First-principles data

Sr9Sn3O2 (P-3m1), (01-12) surface by r2SCAN meta-GGA → γ_surf 0.56 J m-2
BaCa4InPt2 (C2/m, No. 12) by r2SCAN meta-GGA → calculated density 5.61 g/cm³, energy above the lowest-energy combination of other phases 26 meV/atom, cohesive energy (E_coh) 3.76 eV/atom, density of states at the Fermi level 0.42 per eV per atom
Ge3Si5Zr4 (Amm2, No. 38), (100) slab by r2SCAN meta-GGA → γ_surf 1.34 J m-2
TaSbO4 (Pna21) by HSE06 hybrid DFT → calculated minimum direct band gap 4.18 eV, calculated SOC-corrected band gap 4.15 eV, calculated density 7.43 g/cm³, energy above the lowest-energy combination of other phases -25 meV/atom; vs experimental value: band gap = 3.7 eV (powder, diffuse reflectance), density = 7.583 g/cm³ (stibiotantalite, synthetic, calculated from X-ray cell)